Compound	Space group	System	Theory	Remark	Calculated bandgap [eV]	lab value
ordered ZnSe0.8Te0.2	I-4m2	(100)-oriented surface, thickness t = 8.3 Å	DFT-LDA	-	1.7	-
PdNiGeSi	-	slab model of the (100) surface, with a thickness of about 8 Å, orientation given in the ordered crystal's own axes	GGA-PBE	-	0.0	-
Ni3Fe	I4/mmm	-	r²SCAN	-	0.0	-
CrOCl	Pmmn	two-dimensional crystal, thickness of 2 layers	HSE	-	3.3	bulk CrOCl (Pmmn): band gap 2.8 eV
Zn3PbSn2As6	P-4m2	-	GGA-PBEsol	-	0.0	-
Ge5Si	I-4m2	(100)-oriented surface, hydrogen-terminated film, 6.1 Å thick	PBE0@PBE	-	2.6	-
rutile HfO2	P42/mnm	-	r²SCAN	-	4.5	HfO2 (phase not stated): band gap 5.8 eV
Ga3PAs2	Imm2	-	PBE+D3	-	0.6	-
Cd2SeTe	R3m	(11-20) surface, 4.5 Å film	optB88-vdW	-	2.1	-
MnBiSbTe4	R3m	two-dimensional crystal, thickness of 2 layers	PBE+D3(BJ)	-	0.3	-
LiZnP	-	slab model of the (110) surface, approximately 8 Å thick, with Ag on the outermost Li sites	HSE06@PBE	-	1.2	-
ordered W0.25Mo0.75	R-3m	(0001)-oriented surface, thickness t = 5.5 Å	GGA-PBE	-	0.0	-
zinc-blende SiGe	F-43m	-	GW (G₀W₀@PBE)	-	1.0	Si0.5Ge0.5 (alloy, amorphous): optical gap 1.45 eV (film, hydrogenated a-Si,Ge:H, about 50 at.% Ge, glow discharge, Tauc plot)
demicheleite-(I) (BiSI)	-	-	HSE06@PBE	-	2.6	band gap 1.5 eV (powder, room-temperature diffuse reflectance)
CaTiO3	Imma	-	PBE+U	-	2.5	CaTiO3 (perovskite, Pnma): band gap 3.49 eV (commercial sample)
Li4Si3GeO10	P1	-	HSE06@PBE	-	6.6	-
zinc-blende AlP	-	-	PBE0	-	3.0	band gap 2.5 eV
tetradymite (Bi2Te2S)	R-3m	-	HSEsol	-	0.7	band gap 0.22 eV (polycrystal, from the Seebeck coefficient against temperature)
diamond-cubic Ge	Fd-3m	-	WC	doubtful: so small a gap may close between the k-points	0.1	-
ordered Na0.5K0.5Cl	R-3m	(11-20)-oriented surface, thickness t = 6.4 Å	HSE06@PBE	-	5.4	-
Pb3GeSSe2Te	-	sheet	HSE06@PBE	-	1.5	-
2H-LiNbS2	-	-	HSE	-	1.2	-
zinc-blende InN	-	-	PBE0	-	1.1	band gap 0.61 eV (zincblende, direct)
HgPSe3	C2/c	two-dimensional crystal, thickness of 2 layers	r2SCAN+rVV10	-	1.6	-
Sb2STe2	C2/m	(010)-oriented surface, thickness t = 4.1 Å	revPBE+D3(BJ)	-	1.5	-
WS2	P63/mmc	two-dimensional crystal, layer count 1	rVV10	-	1.8	WS2 (P63/mmc): optical gap 1.98 eV (nanostructure, 1 layer, room-temperature photoluminescence)
ZrTi2GeO8	Pm	-	r2SCAN0	-	5.7	-
Cu2SnS3	Cc	(010) surface, 11.4 Å film	SCAN	-	0.0	-
antifluorite K2S	-	-	r²SCAN	-	2.8	-
4H-ZnS	-	-	GGA-PBEsol	-	2.1	band gap 3.85 eV (4H)
C40 TaGe2	-	(0001)-oriented surface, thickness t = 6.7 Å	rev-vdW-DF2	-	0.0	bulk TaGe2 (C40, P6222): band gap 0 eV (a metal, no gap)
B2 MgAu	Pm-3m	(110) surface, 6.9 Å film	DFT-LDA	-	0.0	-